Computed values

When unstrained Fe3Ge (Pm-3m) is measured, the ordered moment is 2.2 μB (for Fe, by magnetisation measurements). Calculations on L12 Fe3Ge ([001] axis strained by +2%, remaining dimensions unchanged) with SCAN+rVV10 yield a DOS within ~0.2 eV of EF of 0.419 states/eV per atom, an average electron speed at the Fermi level of 5.040 10⁵ m/s, a spin polarisation near the Fermi level of 10.27 %, a maximum spin magnetic moment on a single atom of 2.661 μ_B, a strain-induced change in total energy of 4.881 meV/atom and a longitudinal stress in uniaxial tension (+) or compression (−) of 5.473 GPa.

As measured, UAsS (P4/nmm) has an ordered moment of 1.14 μB (for U, neutron diffraction). Calculations on UAsS in P4/nmm with PBEsol+SOC (remark: doubtful) yield a DOS within ~0.2 eV of EF of 1.324 states/eV per atom, a maximum spin magnetic moment on a single atom of 1.446 μ_B and a maximum absolute site-resolved orbital moment m_orb of 1.803 μ_B.

With AM05, we obtain for Ga4NAs2P in R3m, No. 160 a DOS within ~0.2 eV of EF of 0.063 states/eV per atom.

Calculations on HfCoNiSi2 in Cccm, No. 66 (biaxially strained by +1.2% in the (001) plane) with DFT (r2SCAN) yield a DOS within ~0.2 eV of EF of 0.537 states/eV per atom, a strain-induced change in total energy of 4.579 meV/atom and an average in-plane normal stress (+ tensile, − compressive) of 4.719 GPa.

Calculations on Sc6O in P-31m (-2.4% biaxial strain in the (0001) plane) with DFT-PBEsol yield a DOS within ~0.2 eV of EF of 1.499 states/eV per atom, a strain-induced change in total energy of 12.53 meV/atom and an average in-plane normal stress (+ tensile, − compressive) of -4.104 GPa.

Calculations on IrPt2Si4 in C2/m, No. 12 (fixed IrPt2Ge4 cell) with DFT (r2SCAN) yield a DOS within ~0.2 eV of EF of 0.250 states/eV per atom.

With rev-vdW-DF2, we obtain for VMoS2Se2 in C2/m, No. 12 a DOS within ~0.2 eV of EF of 0.510 states/eV per atom.

With DFT (r2SCAN), we obtain for ZrTaMo4 in Cmmm (+2.4% shear strain between [010] and [001]) a DOS within ~0.2 eV of EF of 0.515 states/eV per atom, a strain-induced change in total energy of 2.564 meV/atom and a shear stress σs of 1.977 GPa.

With r²SCAN+rVV10, we obtain for GeSe in I4/mmm, No. 139 a DOS within ~0.2 eV of EF of 0.037 states/eV per atom.

With revTPSS, we obtain for Al2Zr2TeSe in P4mm, No. 99 (biaxially strained by +2% in the (110) plane) a DOS within ~0.2 eV of EF of 0.675 states/eV per atom, a strain-induced change in total energy of 5.619 meV/atom and an average in-plane normal stress (+ tensile, − compressive) of 2.090 GPa.

With DFT-PBEsol, we obtain for Mn5Ni in P-62m a DOS within ~0.2 eV of EF of 1.281 states/eV per atom, a Hill shear modulus of 132.2 GPa, a Young's modulus E in the Hill approximation of 346.2 GPa, an elastic stiffness constant C11 of 470.3 GPa, an elastic stiffness constant C12 of 254.1 GPa and an elastic stiffness constant C13 of 178.6 GPa.

With PBEsol+SOC, we obtain for Mn2CoFe3 in Cmmm, No. 65 a DOS within ~0.2 eV of EF of 1.513 states/eV per atom, a maximum spin magnetic moment on a single atom of 1.044 μ_B and a maximum absolute site-resolved orbital moment m_orb of 0.033 μ_B.

Calculations on BaZn2Si in P6_3/mmc, No. 194 (fixed BaLi2Si cell) with hybrid DFT (HSE06) yield a DOS within ~0.2 eV of EF of 0.296 states/eV per atom.

With DFT-PBEsol, we obtain for PtPd5As in P4/mmm, No. 123 ((001) biaxial strain, ε∥ = +1.5%, ε⊥ = 0) a DOS within ~0.2 eV of EF of 0.745 states/eV per atom, a strain-induced change in total energy of 8.659 meV/atom and an average in-plane normal stress (+ tensile, − compressive) of 5.810 GPa.

With DFT (r2SCAN), we obtain for V2MoNi in P4/mmm, No. 123 a DOS within ~0.2 eV of EF of 1.240 states/eV per atom and an average electron speed at the Fermi level of 2.399 10⁵ m/s.

With DFT (r2SCAN), we obtain for SrZn4Sb4 in I4/m, No. 87 a DOS within ~0.2 eV of EF of 0.375 states/eV per atom.

Calculations on Hf3ScAs2 in P-4m2, No. 115 with DFT (r2SCAN) yield a DOS within ~0.2 eV of EF of 0.685 states/eV per atom.

With HSE03, we obtain for Zr2TiSe3Te3 in P3m1, No. 156 (pressure: 4.5 GPa) a DOS within ~0.2 eV of EF of 0.216 states/eV per atom.

Calculations on HfTaSeTe3 in Pm, No. 6 with N12 yield a DOS within ~0.2 eV of EF of 0.477 states/eV per atom.

Calculations on Pd8Li in I4/mmm, No. 139 (fixed Pd8Cu cell) with r²SCAN+rVV10 yield a DOS within ~0.2 eV of EF of 1.194 states/eV per atom.

Calculations on Ti2ZrRuN4 in P-6m2, No. 187 with r²SCAN+SOC yield a DOS within ~0.2 eV of EF of 0.723 states/eV per atom.

Calculations on YSc2ZnN in P4/mmm with HISS yield a DOS within ~0.2 eV of EF of 0.224 states/eV per atom, a Hill shear modulus of 84.64 GPa, a Young's modulus E in the Hill approximation of 201.2 GPa, an elastic stiffness constant C11 of 203.8 GPa, an elastic stiffness constant C12 of 78.02 GPa and an elastic stiffness constant C13 of 42.93 GPa.

With DFT-PBEsol, we obtain for HfHgGa2 in P4/mmm, No. 123 a DOS within ~0.2 eV of EF of 0.341 states/eV per atom, an average electron speed at the Fermi level of 7.358 10⁵ m/s, a Hill shear modulus of 43.78 GPa, a Young's modulus E in the Hill approximation of 116.2 GPa, an elastic stiffness constant C11 of 159.2 GPa and an elastic stiffness constant C12 of 102.6 GPa.

With DFT-PBEsol, we obtain for Ti5CoZn4 in P4/mmm, No. 123 a DOS within ~0.2 eV of EF of 0.682 states/eV per atom, a Hill shear modulus of 28.94 GPa, a Young's modulus E in the Hill approximation of 81.13 GPa, an elastic stiffness constant C11 of 169.6 GPa, an elastic stiffness constant C12 of 121.0 GPa and an elastic stiffness constant C13 of 128.4 GPa.

With DFT (r2SCAN), we obtain for NiRh7Pd2 in C2 (-0.8% biaxial strain in the (001) plane) a DOS within ~0.2 eV of EF of 1.330 states/eV per atom, a spin polarisation near the Fermi level of -4.30 % and a maximum spin magnetic moment on a single atom of 0.939 μ_B.

With WC, we obtain for VTaMoIr in F-43m, No. 216 a DOS within ~0.2 eV of EF of 0.949 states/eV per atom and an average electron speed at the Fermi level of 2.995 10⁵ m/s.

Calculations on MoSe3 in P6_322, No. 182 with mTASK (remark: doubtful: the cell's symmetry or starting geometry may have kept it from a lower structure) yield a DOS within ~0.2 eV of EF of 0.556 states/eV per atom.

With DFT (LDA), we obtain for cubic BaFeO3 in Pm-3m, No. 221 ([111] axis strained by +2.4%, remaining dimensions unchanged) a DOS within ~0.2 eV of EF of 0.256 states/eV per atom, a spin polarisation near the Fermi level of -22.60 % and a maximum spin magnetic moment on a single atom of 2.777 μ_B.

With DFT-PBEsol, we obtain for Mo3Pt3Co2 in Pmm2, No. 25 a DOS within ~0.2 eV of EF of 0.986 states/eV per atom, a spin polarisation near the Fermi level of -20.19 % and a maximum spin magnetic moment on a single atom of 1.399 μ_B.

Calculations on Hf2MoSe3Te3 in P3m1, No. 156 with DFT (LDA) yield a DOS within ~0.2 eV of EF of 0.337 states/eV per atom.

Calculations on Ti2MoGe6 in C222 (-1% biaxial strain in the (001) plane) with r²SCAN+SOC yield a DOS within ~0.2 eV of EF of 0.311 states/eV per atom, a strain-induced change in total energy of 3.161 meV/atom and an average in-plane normal stress (+ tensile, − compressive) of -3.395 GPa.

With DFT (LDA), we obtain for Pd5Al3 in Cmmm, No. 65 a DOS within ~0.2 eV of EF of 0.350 states/eV per atom.